Computed values

Ta4GeP3 in C2; DFT-PBEsol; computed band gap 0.00 eV
Mg2Zn2Se3Te in C2; PBE0; computed band gap 3.37 eV
RbCl2 in I4/mmm, on the lattice of CsCl2; r2SCAN+D4; computed band gap 2.95 eV
CdSnSTe in Pmm2, keeping the CdHgSTe lattice; TPSS; computed band gap 0.00 eV
NaLiSrSiO4 in I-4, -2% biaxial strain in the (001) plane; GW (G0W0 from PBE); computed band gap 7.15 eV
Ge4SSeTe2 in R3m, pressure: 1.5 GPa; hybrid DFT (HSE06); computed band gap 0.56 eV
hexagonal β-CuCNS, +5.4% [0001]/[1-100] shear strain; DD-r2SCANH; computed band gap 3.84 eV; vs experiment: unstrained CuCNS (P63mc): band gap = 3.6 eV
SiO2 in P6_322, +3.38% [11-20]/[1-100] shear strain; QSGW; computed band gap 10.23 eV; vs experiment: unstrained SiO2 (amorphous): band gap = 8.9 eV (approximate)
fluorite-type CoSi2 in Fm-3m, +6.75% shear strain between [110] and [001]; GW (G0W0 from PBEsol); computed band gap 0.00 eV
Y2CuAu in Fm-3m; DFT (LDA); computed band gap 0.00 eV
CdSe in R3m, -1% uniaxial deformation along [1-100]; TASK; computed band gap 1.99 eV; vs experiment: CdSe (phase not stated): band gap = 1.7 eV (n-type electrode)
TiSe2 in P63mc, -0.8% biaxial strain in the (0001) plane; HSE06+D3(BJ); computed band gap 0.00 eV; vs experiment: unstrained TiSe2 (1T, normal state (1x1x1), P-3m1): band gap = 0.07 eV (300 K, earlier equilibrium experiments)
LaNi2Ga in R-3m; TPSS; computed band gap 0.00 eV
MgSbO2F in P2_1/m, uniaxial ε_[001] = +2%, ε⊥ = 0; r2SCANh; computed band gap 4.44 eV
Mo2WTiSi4 in Pmm2; BEEF-vdW; computed band gap 0.00 eV
LiCuZn2 in P63/mmc; HLE17; computed band gap 0.00 eV
Ra2SrBr6 in P-62m; PBE0; computed band gap 5.46 eV
Hf3Rh6Zn2Ga in Immm; HSE12; computed band gap 0.00 eV
ScZr3Al2 in P-4m2; HSE03; computed band gap 0.00 eV
CrWCl5F in P1; DFT (r2SCAN) (remark: not the ground state); computed band gap 0.00 eV
Sc5Al3N8 in R-3m; hybrid DFT (HSE06); computed band gap 1.51 eV
Ca2MgPAs in Cmc2_1, (010) biaxial strain, ε = +0.8%; hybrid DFT (HSE06); computed band gap 2.02 eV
ScZr3Sn2 in P-4m2; DFT-PBEsol; computed band gap 0.00 eV
GaAl3P3Sb in Cm, at 4 GPa; r2SCAN+D3(BJ); computed band gap 0.77 eV
Sc2IrAg in Fm-3m, keeping the Sc2IrCu lattice; HISS; computed band gap 0.00 eV
ε-TaN in P-62m; HSEsol; computed band gap 0.00 eV; vs experiment: band gap = 0 eV (ε, hexagonal, a metal, no gap)
BaSrBiTaO6 in R3; hybrid DFT (HSE06); computed band gap 3.74 eV
w-BN in P6_3mc, uniaxial ε_[11-20] = -4.5%, ε⊥ = 0; DD-r2SCANH; computed band gap 6.92 eV; vs experiment: unstrained BN (hexagonal, P63/mmc): band gap = 6.4 eV (approximate)
ZnTa2O6 in C2/m; MS-B86bl; computed band gap 4.12 eV; vs experiment: ZnTa2O6 (Pbcn): band gap = 4.36 eV
WMoRh2 in Pmm2; HSEsol; computed band gap 0.00 eV
ZrMoSi2 in Pmm2; PBEsol+DMFT; computed band gap 0.00 eV
Sr2ZnCdO2Se2 in Cm; DD-r2SCANH; computed band gap 3.50 eV